First-principles data

Y2ZnSe4 (Fd-3m) by r2SCAN (remark: doubtful: it includes the strain energy of another functional's geometry) → formation energy per atom -1.8 eV/atom
monoclinic Cu2In3 (C2/m), at 7.5 GPa by PBEsol+D3(BJ) → electronic density of states near the Fermi level (within about 0.2 eV) 0.330 states/eV per atom
trigonal Co6Mn (P-3m1) by PBEsol → electronic density of states near the Fermi level (within about 0.4 eV) 1.205 states/eV per atom, electron spin polarization in an energy window around EF -15.37 %, maximum site-projected spin moment 1.558 Bohr magnetons
W2SeTe3 (P-3m1), P-3m1 order with 20% unlike pairs by HSEsol (remark: doubtful: it includes the strain energy of another functional's geometry) → relative energy vs. the P3m1 ordering with 20% heteroatomic pairs 1.369 meV per atom
orthorhombic Na2GeO2 (P212121) by SevenNet-l3i5+D3(BJ) (machine-learned potential) → GH 28.53 GPa, VRH Young's modulus 69.55 GPa, Poisson's ratio (Voigt–Reuss–Hill average) 0.219, aggregate compressional wave velocity VP 4.807 km s⁻¹, shear sound speed (polycrystalline) 2.884 km s⁻¹, elastic Debye temperature θD 388.8 K
trigonal Ga2AlN3 (P3m1), +1.5% uniaxial strain along [11-20] by r²SCAN+D3(BJ) → volume per atom 11 A^3/atom
trigonal ordered CdS0.5Se0.5 (P3m1), +2.25% biaxial strain in the (0001) plane, other dimensions held by SevenNet-l3i5 (machine-learned potential) (remark: without LO-TO splitting) → highest-frequency Γ mode without LO–TO splitting 230 cm^-1
rhombohedral ordered Ga0.5Al0.5As0.5Sb0.5 (R3m), -1% biaxial strain in the (0001) plane by PBE → volume per atom 27 A^3/atom
1T-tin(IV) selenide (P-3m1) by LDA → volume per atom 25 A^3/atom; vs measured: volume 25.74 Å³/atom (diffraction)
monoclinic NiAl4 (C2/m), at 10 GPa by LDA → volume per atom 13 A^3/atom
tetragonal NaBaInP2 (P-4m2) by PET-OMAD-S (machine-learned potential) → formation energy per atom -0.2 eV/atom
rhombohedral GaBP2 (R3m), +2% biaxial strain in the (0001) plane by GW (G0W0 from PBE) → calculated Eg 1.4 eV
α-cesium lead triiodide (Pm-3m), at 2 GPa by PBEsol (remark: without LO-TO splitting) → highest-frequency Γ mode without LO–TO splitting 113 cm^-1
cubic CoAl3 (Pm-3m), +1.2% uniaxial strain along [111] by LDA → volume per atom 13 A^3/atom
orthorhombic WTi2VO8 (Pmmm) by SevenNet-0 (machine-learned potential) (remark: doubtful: it relaxed to a cell whose proportions differ from the given one's by over 8%) → volume per atom 11 A^3/atom
monoclinic CaZnW2O8 (P2) by PBE → electron band mass 2.92 m_e
stannite-type CFTSe, -1.5% uniaxial strain along [110] by PBEsol → volume per atom 22 A^3/atom
monoclinic RuCo4Si10 (C2/m), -0.75% uniaxial strain along [010] by PBE → calculated Eg 0.0 eV
tetragonal ordered Ge0.75Si0.25 (P-4m2), +1% uniaxial strain along [001] by PBEsol → E_strain 0.644 meV per atom, uniaxial normal stress (compression negative) 1.003 GPa
rhombohedral ordered CdS0.2Se0.8 (R3m) by PET-OMat-S (machine-learned potential) → lowest optical-branch frequency at the BZ center (negative for an imaginary mode) 24.79 cm^-1
monoclinic AlNbO4 (aluminium niobate) (P21/c) by PBEsol → hole effective mass mh* harmonically averaged over directions 1.591 m_e, GH 92.21 GPa, VRH Young's modulus 246.7 GPa, Poisson's ratio (Voigt–Reuss–Hill average) 0.338, aggregate compressional wave velocity VP 8.337 km s⁻¹
cubic LiCd (Pm-3m), at 1 GPa by CHGNet 0.3.0 (machine-learned potential) → elastic constant C11 31.85 GPa, elastic constant C12 35.02 GPa, elastic constant C44 9.10 GPa
Cr3Si (Fm-3m), +3% biaxial strain in the (110) plane by PBEsol (remark: doubtful) → electronic density of states near the Fermi level (within about 0.2 eV) 0.839 states/eV per atom, average vF 2.504 10⁵ m/s, electron spin polarization in an energy window around EF -13.04 %, maximum site-projected spin moment 0.992 Bohr magnetons, E_strain 21.63 meV per atom, average in-plane normal stress (+ tensile, − compressive) 9.954 GPa
rhombohedral HfNbCN (R3m) by PBE → electronic density of states near the Fermi level (within about 0.2 eV) 0.340 states/eV per atom, average vF 6.547 10⁵ m/s